DFT results

crystal & space group & functional & remark & result & experiment \\
\hline
tetragonal intermetallic FePd$_{8}$ & I4/mmm, tetragonal & SevenNet-l3i5 (machine-learned potential) & - & Hill-averaged shear modulus G$_{H}$ 59.96 GPa; Hill Young's modulus E$_{H}$ 159.5 GPa; c$_{11}$ 254.3 GPa; c$_{12}$ 70.94 GPa; c$_{13}$ 138.6 GPa; c$_{33}$ 204.5 GPa & - \\
orthorhombic BeSiSb$_{2}$ & Amm2, orthorhombic & SevenNet-l3i5 (machine-learned potential) & - & Hill-averaged shear modulus G$_{H}$ 22.90 GPa; Hill Young's modulus E$_{H}$ 61.01 GPa; maximum phonon frequency at Γ (simulation cell) 495.1 cm⁻¹; energy relative to the I$\bar{4}$2d ordering 47.09 meV per atom; Hill-averaged Poisson ratio 0.332; longitudinal sound velocity v$_{l}$ (polycrystalline) 4.400 km s⁻¹ & - \\
La2Mn2CGe2 & C2/m & PET-OMat-S (machine-learned potential) & - & Hill-averaged shear modulus G$_{H}$ 41.26 GPa; Hill Young's modulus E$_{H}$ 105.0 GPa; Hill-averaged Poisson ratio 0.273; longitudinal sound velocity v$_{l}$ (polycrystalline) 4.381 km s⁻¹; polycrystalline transverse sound velocity 2.449 km s⁻¹; θ$_{D}$^el 305.3 K & - \\
hexagonal intermetallic CaAu$_{5}$ & P6/mmm, hexagonal & DFT (PBEsol) & - & Hill-averaged shear modulus G$_{H}$ 37.05 GPa; Hill Young's modulus E$_{H}$ 100.8 GPa; c$_{11}$ 172.8 GPa; c$_{12}$ 86.38 GPa; c$_{13}$ 91.04 GPa; c$_{33}$ 212.2 GPa & - \\
orthorhombic Sr$_{2}$PdLiAs$_{2}$ (strontium palladium lithium arsenide) & Pmmn, orthorhombic & MACE-MPA-0 (machine-learned potential) & - & Hill-averaged shear modulus G$_{H}$ 26.78 GPa; Hill Young's modulus E$_{H}$ 67.91 GPa; maximum phonon frequency at Γ (simulation cell) 361.6 cm⁻¹; energy relative to the Amm2 ordering 35.85 meV per atom; Hill-averaged Poisson ratio 0.268; longitudinal sound velocity v$_{l}$ (polycrystalline) 4.074 km s⁻¹ & - \\
trigonal Mo$_{3}$MnSn$_{2}$C$_{2}$ (molybdenum manganese tin carbide) & P3m1, trigonal & PET-OMat-S (machine-learned potential) & - & Hill-averaged shear modulus G$_{H}$ 49.08 GPa; Hill Young's modulus E$_{H}$ 128.7 GPa; c$_{11}$ 197.1 GPa; c$_{12}$ 82.63 GPa; c$_{13}$ 77.38 GPa; c$_{33}$ 160.9 GPa & - \\
monoclinic intermetallic Sr$_{2}$MgAl$_{3}$ & Cm, monoclinic & PET-OMat-S (machine-learned potential) & - & Hill-averaged shear modulus G$_{H}$ 23.15 GPa; Hill Young's modulus E$_{H}$ 57.22 GPa; Hill-averaged Poisson ratio 0.236; longitudinal sound velocity v$_{l}$ (polycrystalline) 4.815 km s⁻¹; polycrystalline transverse sound velocity 2.831 km s⁻¹; θ$_{D}$^el 311.9 K & - \\
cubic CoFe$_{2}$Si (cobalt iron silicide) & Fm$\bar{3}$m, cubic & r2SCAN meta-GGA & doubtful & Hill-averaged shear modulus G$_{H}$ 34.03 GPa; Hill Young's modulus E$_{H}$ 96.02 GPa; c$_{11}$ 183.8 GPa; c$_{12}$ 176.9 GPa; c$_{44}$ 97.45 GPa; Hill-averaged Poisson ratio 0.411 & - \\
orthorhombic ZnCoO$_{2}$ (zinc cobalt oxide) & Pmmm, orthorhombic & rigid-ion Morse (force field) & doubtful & Hill-averaged shear modulus G$_{H}$ 102.8 GPa; Hill Young's modulus E$_{H}$ 257.3 GPa; maximum phonon frequency at Γ (simulation cell) 706.4 cm⁻¹; Hill-averaged Poisson ratio 0.252; longitudinal sound velocity v$_{l}$ (polycrystalline) 6.662 km s⁻¹; polycrystalline transverse sound velocity 3.836 km s⁻¹ & - \\
rhombohedral LaAlO3 & R-3c & HSE06 hybrid DFT & doubtful: the cell is unstable against strain in DFT & Hill-averaged shear modulus G$_{H}$ 92.32 GPa; Hill Young's modulus E$_{H}$ 239.7 GPa; c$_{11}$ 328.6 GPa; c$_{12}$ 161.2 GPa; c$_{13}$ 94.11 GPa; c$_{33}$ 426.6 GPa & C11 337 GPa (Brillouin scattering and ultrasound), C12 151 GPa (Brillouin scattering and ultrasound), C13 93 GPa (Brillouin scattering and ultrasound), C33 411 GPa (Brillouin scattering and ultrasound) \\
tetragonal intermetallic CrPt$_{4}$ & I4/m, tetragonal & MACE-MPA-0 (machine-learned potential) & not the ground state & Hill-averaged shear modulus G$_{H}$ 83.97 GPa; Hill Young's modulus E$_{H}$ 224.4 GPa; c$_{11}$ 331.5 GPa; c$_{12}$ 172.0 GPa; c$_{13}$ 188.9 GPa; c$_{33}$ 290.4 GPa & - \\
trigonal Nb$_{10}$Si$_{6}$C & P$\bar{3}$1m, trigonal & PET-OMat-S (machine-learned potential) & - & Hill-averaged shear modulus G$_{H}$ 105.6 GPa; Hill Young's modulus E$_{H}$ 266.6 GPa; c$_{11}$ 358.6 GPa; c$_{12}$ 132.4 GPa; c$_{13}$ 98.81 GPa; c$_{33}$ 312.5 GPa & - \\